First-principles data

Formula & Symmetry & Case & Method & Remark & Result & measured \\
\hline
Ti4CoAg8Al3 & P4/mmm & at 8 GPa & HSEsol & - & net magnetic moment μ 0.42 μB per atom & - \\
Pt3Se4 & R-3m & pressure: 1 GPa & DFT (r2SCAN) & - & atomic volume 20.2 Å³/atom & - \\
YScInN3 & Imm2 & ε_[001] = -0.75%, uniaxial & DFT (PBEsol) & - & atomic volume 12.7 Å³/atom & - \\
ZrTa7C4 & Pm & - & hybrid DFT (HSE06) & - & calculated E_gap 0.00 eV & - \\
InRuNi2C & P4/mmm & - & hybrid DFT (HSE06) & - & frequency of the lowest Γ-point optical mode (negative values denote imaginary frequencies) 126.5 1/cm & - \\
Rb3NiO2 & P42/mnm & - & hybrid DFT (HSE06) & - & calculated E_gap 2.38 eV & - \\
MgZn5S6 & P3m1 & - & WC & - & orientationally averaged effective hole mass (harmonic average) 0.469 m_0 & - \\
CuTa3Nb2Ru6 & P4mm & - & hybrid DFT (HSE06) & - & atomic volume 15.3 Å³/atom & - \\
AgAlSiTe4 & I-4 & - & LAK & - & atomic volume 33.1 Å³/atom & - \\
B2 TiAu & Pm-3m & at 2.5 GPa & CHGNet 0.3.0 (machine-learned potential) & - & atomic volume 17.0 Å³/atom & TiAu (Pm-3m) at ambient pressure: volume 17.23 Å³/atom (diffraction) \\
Cs2NaTa3O9 & P-3m1 & - & MACE-MPA-0 (machine-learned potential) & without LO-TO splitting & top zone-centre optical mode 813 1/cm & - \\
Al7P2As3Bi2 & R3m & +1.6% biaxial strain in the (0001) plane, other dimensions held & SG4 & - & calculated E_gap 0.00 eV & - \\
CoNiAl2 & Pmma & under biaxial strain of +2% in the (010) plane & DFT (r2SCAN) & - & longest center-to-vertex distance in the Co coordination polyhedron 2.481 Å; strain perpendicular to the (010) plane -1.707 % & - \\
GeSnSTe & P2/m & - & PET-OMAD-S (machine-learned potential) & - & E_f -0.23 eV/atom & - \\
Cr3Se4 & P-1 & under biaxial strain of +3% in the (001) plane & DFT (PBEsol) & - & calculated E_gap 0.00 eV & - \\
CaLu3Se4 & Cmmm & - & optB88-vdW & - & B0 78 GPa & - \\